Computed values

At the PET-OMat-S (machine-learned potential) level, Cd4S3Se [Amm2] (+1.5% [010] uniaxial strain) shows a volume per atom of 27.2 Å³/atom. At the MACE-MPA-0 (machine-learned potential) level, NaAgBi2O6 [R3] (2 GPa) shows a volume per atom of 14.1 Å³/atom. Measurements on unstrained Ta2O5 (Pmmm) find a volume of 12.73 Å³/atom (diffraction). According to PET-OMAD-S (machine-learned potential), Ta2O5 [Pmmn] (-0.75% biaxial strain in the (100) plane) has a volume per atom of 13.6 Å³/atom. At the LAK level, Pb2AlTaO6 [P4/mmm] shows a volume per atom of 12.5 Å³/atom. At the rigid-ion Morse (force field) level, BaCa2Ti3O9 [Cmmm] shows a volume per atom of 11.9 Å³/atom. According to rev-vdW-DF2, Sc2Se2Te [R3m] has a volume per atom of 25.4 Å³/atom. At the DFT-PBEsol level, TaNb4C5 [Amm2] shows a volume per atom of 11.3 Å³/atom. When FeB2 (P6/mmm) is measured, the volume is 8.12 Å³/atom (diffraction). According to DFT-PBEsol, FeB2 [Pnma] has a volume per atom of 7.0 Å³/atom. Measurements on AlAs (F-43m) find a volume of 22.67 Å³/atom (diffraction). According to DFT-r2SCAN, B3 AlAs has a volume per atom of 22.9 Å³/atom. According to DFT-PBE, In2AlP2Sb [I-4m2] has a volume per atom of 27.2 Å³/atom. At the optB88-vdW level, HfTiCl8 [P2] (+1.5% [001] uniaxial strain) shows a volume per atom of 25.8 Å³/atom. According to PET-OMat-S+D3(BJ) (machine-learned potential), InGaSeTe [P-6m2] (+1% biaxial strain in the (0001) plane) has a volume per atom of 30.1 Å³/atom. Experimentally, LiFePO4 (Pnma) has a volume of 10.41 Å³/atom (293 K, diffraction). At the DFT-PBEsol level, LiFePO4 [Fdd2] shows a volume per atom of 10.2 Å³/atom. According to PET-OMAD-S (machine-learned potential), In2AlSb3 [I-4m2] has a volume per atom of 32.6 Å³/atom. Experimentally, Ti3Ni4 (R-3) has a volume of 13.23 Å³/atom (diffraction). At the PET-OMat-S (machine-learned potential) level, Ti3Ni4 [R-3] shows a volume per atom of 13.1 Å³/atom. At the PET-OMat-S (machine-learned potential) level, LiBiSbCl [R3m] (at 1 GPa) shows a volume per atom of 32.2 Å³/atom.